Benchmark for CsAuSe3 (C2/c)

Volume
- calculated, PET-MAD-S 1.6 (machine-learned potential): 32.64 Å³/atom
- calculated, PBE: 34.9 Å³/atom
- calculated, PBEsol: 30.19 Å³/atom
- calculated, PET-OMat-S+D3(BJ) (machine-learned potential): 30.64 Å³/atom
- calculated, HSE06: 34.95 Å³/atom
- calculated, vdW-DF3-opt2: 30.57 Å³/atom
- calculated, PET-OMat-S (machine-learned potential): 34.74 Å³/atom
- calculated, r2SCAN+rVV10: 31.04 Å³/atom
- calculated, r2SCAN+D4+SOC: 31.8 Å³/atom
- calculated, r2SCAN: 32.96 Å³/atom
- calculated, PET-OMAD-S (machine-learned potential): 29.84 Å³/atom
- measured: 31.67 Å³/atom (diffraction)

Highest zone-center phonon (calculated without LO-TO splitting)
- calculated, r2SCAN: 236.9 cm⁻¹
- calculated, PBEsol: 235.6 cm⁻¹
- calculated, r2SCAN+rVV10: 238 cm⁻¹
- measured: 243 cm⁻¹ (powder, far-IR absorption)